Formula, Symmetry, Case, Method, Remark, Result, experiment
rhombohedral Mg3BeS3Se, R3m, -, PBEsol, -, m_h* (harmonic average over directions) 0.594 m0; arithmetic mean of the Voigt and Reuss shear moduli 17.39 GPa; VRH Young's modulus 47.53 GPa; second-order elastic constant C11 83.47 GPa; second-order elastic constant C12 45.01 GPa, -
orthorhombic AlGa3N4, Amm2, +3% uniaxial strain along [001], DD-PBE0, -, calculated minimum vertical band gap 3.483 eV, "AlGa3N4 (alloy, P63mc): band gap 3.95 eV (film, 106 nm, 300 K, spectroscopic ellipsometry)"
B19 IrMo, -, "+2% biaxial strain in the (001) plane, other dimensions held", HSE06, "doubtful: differences from other cells or methods may come from unequal k-meshes, smearings or other settings; without LO-TO splitting", top zone-centre optical mode 208 1/cm, -
In3BN2As2, Cm, on the lattice of Ga3BN2As2, r2SCAN, -, lowest Γ-point phonon frequency excluding acoustic modes (imaginary reported as negative) -85.38 1/cm, -